Calculated properties

According to PET-OMAD-S (machine-learned potential), Al<sub>2</sub>B in R-3m has a formation energy of 0.04 eV/atom. According to r²SCAN, CoAl<sub>3</sub> in Cmcm has an elastic Debye temperature of 556.5 K. At the SevenNet-l3i5 (machine-learned potential) level, LaInF<sub>6</sub> in R-3 shows an elastic constant C44 of 24.52 GPa, a Poisson's ratio (Hill average) of 0.302, a longitudinal speed of sound in a polycrystal of 3.889 km/s, a transverse speed of sound in a polycrystal of 2.072 km/s and an elastic Debye temperature of 248.6 K. At the r²SCAN level, ordered Zr<sub>2</sub>Sn<sub>0.25</sub>Ge<sub>0.75</sub> in I4mm shows a volume of 20.9 Å³/atom. At the WC level, ordered MgTe<sub>0.5</sub>Se<sub>0.5</sub> in P4/mmm (3 + 3 superlattice) shows a theoretical band gap of 0.72 eV. According to PET-OMAD-S (machine-learned potential), Ga<sub>4</sub>NP<sub>2</sub>As in Pmm2 has a volume of 18.2 Å³/atom. According to revPBE0+SOC, WMo<sub>3</sub>Se<sub>4</sub>Te<sub>4</sub> in P3m1 has a theoretical smallest direct gap of 1.144 eV. At the r2SCAN+D3(BJ)-ATM level, Cs<sub>2</sub>GeCl<sub>6</sub> (caesium hexachlorogermanate) in Fm-3m shows a volume of 29.8 Å³/atom. In experiments on it, the volume is 29.56 Å³/atom (diffraction). According to HSE06+D3(BJ), HfZrTiSe<sub>6</sub> in P3m1 has a formation energy of -1.43 eV/atom. According to SOGGA, CdMg<sub>3</sub>S<sub>3</sub>Se in R3m has a hole mass (harmonic mean over directions) of 0.494 m_e. At the PBEsol level, Ti<sub>3</sub>Nb<sub>3</sub>C<sub>4</sub>Si<sub>2</sub> in P3m1 shows a theoretical band gap of 0.00 eV. According to HSEsol, Sn<sub>2</sub>Pb<sub>5</sub>Si in P3m1 has a volume of 35.5 Å³/atom.